the (10-11) Ni3Pt4 surface (R3, #146) was studied in r2SCAN, where its γ_surf equals 2.11 J/m². Within r2SCAN, ThRh3B (Pm-3m, #221) is found to have a formation energy of -0.93 eV/atom. the (110) Ag4CuF5 surface (I4/m, #87) was studied in RPBE (remark: relaxed again into space group C2/m, with a volume 14% larger than its try's), where its *OOH adsorption energy ΔE from RPBE equals 4.19 eV. Within r2SCAN, Sr8Rh5 (Pm-3m, #221) is found to have a G of 14 GPa and a Young's modulus of elasticity of 38 GPa. Within r2SCANh, CuHg12Cd11O24 (C2/m) (remark: the magnetic order is undecided) is found to have a net spin moment of 0.02 μB per atom. CdSiN2 (Pna21, #33) was studied in an optimally tuned hybrid (PBE-based, with a spin-orbit correction), where its calculated difference between the minimum direct gap and the fundamental gap with the optimally tuned hybrid functional equals 0.54 eV. Sr-åkermanite (Sr2MgSi2O7) (P-421m, #113) was studied in G0W0 with spin-orbit coupling, where its calculated E_gap equals 7.73 eV. When it is measured, the optical gap is 7.29 eV (powder, 10 K, host exciton peak in synchrotron VUV excitation spectrum). A neutral Te vacancy in Cs2CdTe2 (Ibam) (Te-rich) was studied in r2SCAN+rVV10, where its formation energy E_f equals 2.83 eV. Y4Al4O11 (P1, #1) was studied in the study of doping limits (r2SCAN, against HSE06's band edges), where its n-type doping limit below the CBM equals 1.74 eV. Within r2SCAN, a neutral O vacancy in Ca2GeO4 (Pnma) (O-rich) is found to have a formation energy E_f of 4.38 eV. Within r2SCAN+U, PdV2O6 (P-1, #2) is found to have a calculated E_gap of 0.81 eV. Within Slack's formula on r2SCAN+U's elastic constants, Y16Mo15O48Te (P-1, #2) is found to have a lattice thermal conductivity estimated with the Slack equation at 300 K of 1.5 W/(m·K).